Calculated properties

[hybrid DFT (HSE06)] Cu2MnS2 (C2): calculated smallest direct band-gap energy Eg,dir = 1.98 eV
[DFT (PBEsol)] GeScSe (P4/nmm): modulus of elasticity in shear = 53 GPa, modulus of elasticity in tension = 132 GPa
[DFT (r2SCAN)] (100)-oriented In8O8Sn surface (Fm-3m): surface energy σ = 0.46 J m⁻²
[DFT (r2SCAN)] Cu3Ga (P63/mmc), (10-10) surface: electron work function = 4.60 eV
[optB86b-vdW] 3R-S2Ta: atomic volume = 19.4 A^3/atom; vs experimental value: S2Ta (Fmm2): volume = 35.06 Å³/atom (diffraction)
[DFT (PBEsol)] RhSn (P-62m): magnetization M = 0.00 μB/atom
[DFT (r2SCAN)] AlTa3W2 (P4/mmm): D_calc = 15.45 g/cm^3, energy above the convex hull of competing phases = 54 meV per atom, atomisation energy per atom = 7.39 eV/atom, density of states at the Fermi level = 0.49 per eV per atom
[DFT (r2SCAN)] Sc2C (P-3m1): D_calc = 3.13 g/cm^3, energy above the convex hull of competing phases = 26 meV per atom, atomisation energy per atom = 5.77 eV/atom, density of states at the Fermi level = 0.44 per eV per atom
[isotropic Eliashberg theory in r2SCAN] Ti3VMoC5 (R3m): isotropic Migdal–Eliashberg critical temperature = 6.3 K
[r2SCAN+D3] BF7S (P63mc): calculated smallest direct band-gap energy Eg,dir = 6.39 eV
[the Bethe-Salpeter equation for an X-ray absorption spectrum (on r2SCAN's bands)] F6NOP (R3): Bethe–Salpeter O 1s photoabsorption cross section at the lowest-energy peak = 10.56 Mb
[r2SCAN+DMFT at 600 K with a fixed double counting, paramagnetic, with an assumed rate for phonons] L12 FePd3, double counting: fixed, bands: r2scan, kelvin: 600: ρ_DMFT(600 K) = 89 μΩ cm